Calculations on SnPbSe₂ (space group P6₃mc) with r²SCAN+rVV10 yield an atomic volume of 33 Å^3/atom. Calculations on ordered AlSb₀.₂₅As₀.₇₅ (space group Pm3̄m) with DFT-HSE06 yield an atomic volume of 19 Å^3/atom. With SCAN, we obtain for Ti₂NbAl₅ (space group Pmmm) an atomic volume of 16 Å^3/atom. Calculations on In₆PAs₅ (space group P4̄m2) with GFN1-xTB (tight binding) yield an atomic volume of 28 Å^3/atom. Calculations on In₅Al₂As₅Bi₂ (space group R3m) with DFT-PBEsol yield an atomic volume of 29 Å^3/atom. With DFT-PBEsol, we obtain for HfTi3Zr4N2 (space group Fmmm) an atomic volume of 16 Å^3/atom. With PET-MAD-S 1.6 (machine-learned potential), we obtain for FrRb₂TaO₄ (space group I4̄2m) (+1% equibiaxial strain in (001)) an atomic volume of 24 Å^3/atom. Calculations on NbIr3 (space group Pm-3m) (+3% uniaxial strain along [110]) with OFR2 yield an atomic volume of 15 Å^3/atom. In the lab, unstrained NbIr3 (Pm-3m) shows a volume of 14.72 Å³/atom (diffraction). With PET-OMat-S (machine-learned potential), we obtain for ordered AlP₀.₂₅As₀.₇₅ (space group Pmm2) an atomic volume of 23 Å^3/atom. With vdW-DF3-opt1, we obtain for ZnAlBO₄ (space group I4̄) an atomic volume of 10 Å^3/atom. With DFT-PBEsol, we obtain for K2MnH5 (space group P4/mmm) (remark: not the ground state) an atomic volume of 15 Å^3/atom. Calculations on ordered Sn₀.₆Ge₀.₄ (space group Imm2) (external pressure of 0.5 GPa) with AM05 yield an atomic volume of 30 Å^3/atom. Calculations on stannite CZGeS (space group I4̄2m) (+1.6% axial strain in the [001] direction) with DFT-PBEsol yield an atomic volume of 18 Å^3/atom. Calculations on VTe2 (space group P-6m2) (+2% biaxial strain in the (0001) plane) with rVV10 yield an atomic volume of 28 Å^3/atom. In experiments on unstrained VTe2 (C2/m), the volume is 24.47 Å³/atom (diffraction). Calculations on BeGeN₂ (space group I4̄2d) (+0.8% equibiaxial strain in (001)) with DFT-r2SCAN yield an atomic volume of 9 Å^3/atom. Calculations on MgZn2In2O6 (space group R3m) with DFT-r2SCAN yield an atomic volume of 13 Å^3/atom. Calculations on ScPtZn (space group Cmcm) with DFT-HSE06 yield an atomic volume of 17 Å^3/atom. With MACE-MPA-0 (machine-learned potential), we obtain for BaSrPtSi (space group R3m) an atomic volume of 34 Å^3/atom. With DFT-PBEsol, we obtain for Pb₂TiSnO₆ (space group P4mm) an atomic volume of 13 Å^3/atom. With GFN1-xTB (tight binding), we obtain for Be₃ZnSe₄ (space group P4̄3m) (external pressure of 10 GPa) an atomic volume of 17 Å^3/atom. With HISS+SOC, we obtain for ZnSn₂C₃N₆ (space group C2/m) (external pressure of 16 GPa) an atomic volume of 12 Å^3/atom. With DFT-HSE06, we obtain for Ag₂InO₄ (space group I4₁/a) an atomic volume of 12 Å^3/atom. With DFT-PBEsol, we obtain for NaO3 (space group P21) (at 10 GPa) (remark: doubtful: the cells may differ in a second way, such as a distortion that only some of them made, so their differences needn't come from the stated change) an atomic volume of 10 Å^3/atom. Experiment gives NaO3 (Imm2) at ambient pressure a volume of 13.33 Å³/atom (diffraction). With r²SCAN+rVV10, we obtain for 1T-tantalum(IV) selenide (+2% axial strain in the [11̄00] direction) an atomic volume of 22 Å^3/atom. When unstrained TaSe2 (P63/mmc) is measured, the volume is 21.58 Å³/atom (diffraction).